| Crystal | Space group | System | Functional | Remark | Result | experimental value |
|---|---|---|---|---|---|---|
| La2InGaO6 | R3 | - | MACE-MPA-0 (machine-learned potential) | - | bulk modulus 124 GPa | - |
| Re4Ag | I4/mmm | - | SevenNet-l3i5 (machine-learned potential) | - | volume 15.7 Å³/atom | - |
| Chevrel-phase NaMo6Se8 | - | -2.4% biaxial strain in the (0001) plane | GFN1-xTB (tight binding) | - | volume 19.5 Å³/atom | unstrained NaMo6Se8 (R-3): volume 20.66 Å³/atom (300 K, diffraction) |
| zinc blende cadmium(II) telluride | F-43m | - | SevenNet-0 (machine-learned potential) | without LO-TO splitting | highest zone-center phonon 127 cm-1 | highest zone-centre phonon 141 cm⁻¹ (Raman scattering) |
| Fe2PtNi | Pmmm | - | r2SCAN | - | magnetic moment 1.74 μB/atom | - |
| AlIn3O6 | R3 | -1% biaxial strain in the (10-10) plane | HSE06@PBE | - | calculated band gap 3.12 eV | - |
| PbSe (lead(II) selenide) | - | sheet, +2% biaxial strain in its plane | MACE-MPA-0 (machine-learned potential) | - | energy relative to the unstrained cell 7.900 meV/atom; mean in-plane stress, positive in tension 1.228 N/m | - |
| BaVS3 (barium vanadium trisulfide) | P63/mmc | - | LDA | - | density of states within about 0.2 eV of the Fermi level 0.733 states/eV per atom; spin polarisation near the Fermi level 80.31 %; largest spin moment on one atom 0.586 μB | - |
| Li2Ag2Sn2Sb3As | Fmm2 | - | PBE | - | density of states within about 0.2 eV of the Fermi level 0.174 states/eV per atom | - |
| cubic boron antimonide | - | - | PBE | - | Poisson's ratio (Hill average) 0.164; Vickers hardness (empirical estimate) 12.78 GPa; longitudinal speed of sound in a polycrystal 5.923 km/s; transverse speed of sound in a polycrystal 3.756 km/s; elastic Debye temperature 466.3 K | - |
| Ga5InP6 | P3m1 | - | PET-OMat-S (machine-learned potential) | - | bulk modulus 72 GPa | - |
| GeTi2O6 | C2 | - | rigid-ion Morse (force field) | doubtful | volume 18.5 Å³/atom | - |